DFT results

Q: What does r²SCAN give for Hf₃Zr₂MnGaSb₂ [No. 38] (ferromagnetic configuration)?
A: The volume is 21 Å3/atom.

Q: What does r²SCAN give for LuIn3 [Pm-3m] (on the lattice of NpIn3)?
A: The ν_VRH is 0.304, the longitudinal sound velocity vl (polycrystalline) is 3.034 km s⁻¹, the isotropic aggregate VS is 1.610 km s⁻¹ and the θD from elastic constants is 183.7 K.
In the lab, unstrained LuIn3 (AuCu3 type, Pm-3m) shows a Debye temperature of 151 K (single crystal, Bloch-Grüneisen fit to resistivity).

Task: estimate the MS0 result for Ti2W7 [P-3m1] (+2.4% uniaxial strain along [1-100]).
Answer: N(E) within ~0.2 eV of EF 0.673 states/eV per atom

Q: What does GGA-PBEsol give for Ca2CoWO6 [P21/c] (spins alternating (001) planes)?
A: The volume is 11 Å3/atom.
As measured, Ca2CoWO6 (P21/c) has a volume of 11.67 Å³/atom (diffraction).

Q: What does r²SCAN give for ordered Al₀.₆Ga₀.₄P₀.₄As₀.₆ [No. 8] (remark: doubtful)?
A: The me* is 0.33 mₑ.

Task: estimate the r²SCAN result for cupric sulfide [No. 194].
Answer: volume 15 Å3/atom
Experimentally, CuS (Cmcm) has a volume of 16.71 Å³/atom (8 K, diffraction).

Q: What does r²SCAN give for Mn3FePb2F12 [C2]?
A: The volume is 15 Å3/atom.

Q: What does r²SCAN+D3(BJ)-ATM give for NbSn₂Se₂S₄ [No. 12]?
A: The N(E) within ~0.2 eV of EF is 0.229 states/eV per atom.